Simulation summary

AuCuIn$_2$O$_2$Se$_2$ (P$\bar{4}$m2) by PBEsol -> volume 17 Å³ per atom
Nb$_5$Pt (C2/m) by PBEsol -> volume 17 Å³ per atom
Mo$_3$S$_2$Te$_4$ (P3m1) by rev-vdW-DF2 -> volume 23 Å³ per atom
Hf$_2$S$_4$Te$_2$Zr (P$\bar{3}$m1) by vdW-DF3-opt2 -> volume 25 Å³ per atom
AsPd$_2$ (Cmc2$_1$) by PET-MAD-S 1.6 (machine-learned potential) -> volume 16 Å³ per atom [experiment: volume 14.98 Å³/atom (diffraction)]
Mg$_2$Pb$_3$S$_2$Se$_3$ (Imm2), -1.5% uniaxial strain along [100] by PBEsol -> volume 24 Å³ per atom
AgAuIn$_4$Ni$_2$ (P2/m) by r2SCAN+rVV10 -> volume 19 Å³ per atom
Nb3VCr2Co2 (Cmcm) by r2SCAN+rVV10 -> volume 14 Å³ per atom